DFT results

## WMo2N3 (P-6m2)
PET-OMat-S (machine-learned potential) results
volume: 10.2 Å³/atom

## TiFeO3 (R3m)
DFT-PBE results
largest spin moment on one atom: 3.433 μB
hole mass (harmonic mean over directions): 1.060 m_e
lab value: TiFeO3 (R-3): ordered moment = 4 μB (for Fe, approximate, neutron diffraction)

## 24R-SiC (R3m), (0001) biaxial strain, ε = +3%
Tersoff (force field) results
volume: 10.9 Å³/atom
lab value: unstrained SiC (24-layer polytype, R3m): volume = 10.37 Å³/atom (diffraction)

## RbLiS2 (P3m1)
SevenNet-0+D3(BJ) (machine-learned potential) results
volume: 25.9 Å³/atom

## KLiPdBr4 (Pmmm)
DFT (LDA) results
mean electron effective mass: 0.57 m_e

## SnGe (P6_3/mmc)
DFT-PBE results
lattice constant a: 4.114 Å
lattice constant c: 6.865 Å
density: 6.315 g/cm³
mean distance to the nearest neighbour: 2.930 Å

## Li8SiGeO8 (Amm2), +1% uniaxial deformation along [010], cell otherwise fixed
DFT-PBE results
mean distance to the nearest neighbour: 1.828 Å
shortest distance from Ge to its first shell of neighbours: 1.784 Å
longest distance from Ge to its first shell of neighbours: 1.793 Å

## Hf3ZrC4 (Cmmm), +3% uniaxial strain along [100], other dimensions held
DFT-PBEsol results
remark: doubtful
energy relative to the unstrained cell: 16.03 meV/atom

## RbFePBr (Cc)
DFT (r2SCAN) results
remark: doubtful
density of states within about 0.2 eV of the Fermi level: 0.549 states/eV per atom

## La3TiAl2O9 (P4/mmm)
vdW-DF-C09 results
formation energy: -3.61 eV/atom

## VMoN2 (P-3m1), +1% uniaxial deformation along [0001]
rSCAN results
density of states within about 0.2 eV of the Fermi level: 0.484 states/eV per atom
mean Fermi velocity: 4.918 10⁵ m/s

## C15 CaAl2
SevenNet-0 (machine-learned potential) results
volume: 21.5 Å³/atom
lab value: volume = 21.49 Å³/atom (diffraction)

## WMo3S2Te6 (Imm2), -2.25% uniaxial strain along [100], other dimensions held
rev-vdW-DF2 results
mean distance to the nearest neighbour: 2.616 Å
shortest distance from S to its first shell of neighbours: 2.429 Å
longest distance from S to its first shell of neighbours: 2.440 Å

## PdIrSi (P-62m)
PET-OMat-S (machine-learned potential) results
elastic constant C44: 89.70 GPa
Poisson's ratio (Hill average): 0.392
longitudinal speed of sound in a polycrystal: 4.702 km/s
transverse speed of sound in a polycrystal: 1.984 km/s
elastic Debye temperature: 274.2 K

## CaAl2HfO6 (R32), at a pressure of 10 GPa
HSE06@PBE results
calculated band gap: 5.99 eV

## TiPdSi2 (Pmn2_1)
PET-MAD-S 1.6 (machine-learned potential) results
lowest optical phonon at the zone centre (negative if imaginary): 81.76 cm⁻¹

## soda niter (NaNO3)
RPBE results
calculated band gap: 3.05 eV

## LiSrV2O6 (Cmmm)
PBE+U results
formation energy: -2.56 eV/atom

## NaBiTi2O6 (P4mm)
GW (G₀W₀@PBE) results
calculated smallest direct gap: 4.159 eV
lab value: Na0.5Bi0.5TiO3 (alloy, R3c): optical gap = 3.03 eV (ceramic, direct-gap Tauc plot, UV-visible Tauc plot)

## GaB3N2As2 (P3m1)
SCAN results
remark: doubtful: it includes the strain energy of another functional's geometry
formation energy: 0.43 eV/atom

## Al3Ni2 (P4/mmm)
SevenNet-0 (machine-learned potential) results
formation energy: -0.54 eV/atom
lab value: Al3Ni2 (δ, P-3m1): formation enthalpy = -282.6 kJ/mol

## Ga2NP (P-6m2), in the unit cell of Al2NP
rev-vdW-DF2 results
mean distance to the nearest neighbour: 2.087 Å
mean distance from the Ga site to its 3 nearest neighbours: 2.087 Å

## GeSn3O8 (P-4m2)
vdW-DF-cx results
remark: doubtful: it includes the strain energy of another functional's geometry
formation energy: -1.73 eV/atom

## GaAlP2 (Pmc2_1), -1.2% uniaxial deformation along [001]
GFN1-xTB (tight binding) results
energy relative to the unstrained cell: 1.325 meV/atom
uniaxial stress, positive in tension: -1.616 GPa